sX-LDA run on tetragonal Li2RaPbSe4 (space group I-42m) finished: atomic volume = 27.0 A^3/atom
HSE06 run on Cr3Fe (space group Pm-3n) (remark: doubtful) finished: atomic volume = 10.8 A^3/atom
LDA run on tetragonal TiPdSi2 (space group P4/mmm), +1% biaxial strain in the (001) plane finished: atomic volume = 13.7 A^3/atom
rVV10 run on tetragonal BaSrPb (space group P4/nmm) finished: atomic volume = 44.1 A^3/atom
MACE-MPA-0+D3(BJ) (machine-learned potential) run on cubic krypton (Kr) (space group Im-3m) finished: atomic volume = 46.5 A^3/atom
PBEsol run on cubic ordered V3Sn0.5Si0.5 (space group Pm-3) finished: atomic volume = 13.6 A^3/atom
PET-OMat-S (machine-learned potential) run on TaRu5CoAl5 (space group I-4m2) finished: atomic volume = 13.7 A^3/atom
MACE-MPA-0 (machine-learned potential) run on rhombohedral AlB3As4 (space group R3m) finished: atomic volume = 15.8 A^3/atom
MACE-MPA-0 (machine-learned potential) run on monoclinic MgTa5O12 (space group C2) (remark: doubtful: it relaxed to a cell whose proportions differ from the given one's by over 8%) finished: atomic volume = 13.8 A^3/atom
vdW-DF run on C15 NbCo2 (space group Fd-3m) finished: atomic volume = 13.1 A^3/atom [experimental value: volume 12.95 Å³/atom (diffraction)]
vdW-DF-cx run on orthorhombic BaZn2O3 (space group Immm) finished: atomic volume = 13.4 A^3/atom
r²SCAN+D3(BJ) run on laitakarite (Bi4Se3) (space group R-3m), -1.2% uniaxial strain along [0001] finished: atomic volume = 30.5 A^3/atom [experimental value: unstrained Bi4Se3 (R-3m): volume 30.08 Å³/atom (diffraction)]
PBEsol run on orthorhombic V2Pt3 (space group Cmcm) finished: atomic volume = 14.1 A^3/atom
r²SCAN+rVV10 run on TaW3Pt2 (space group Cmmm) finished: atomic volume = 15.7 A^3/atom
r2SCAN run on Sc4AgZn2Al (space group C2/m), R-3m order finished: atomic volume = 19.2 A^3/atom
r2SCAN run on orthorhombic TaNb11 (space group Immm), +0.5% biaxial strain in the (010) plane finished: atomic volume = 18.0 A^3/atom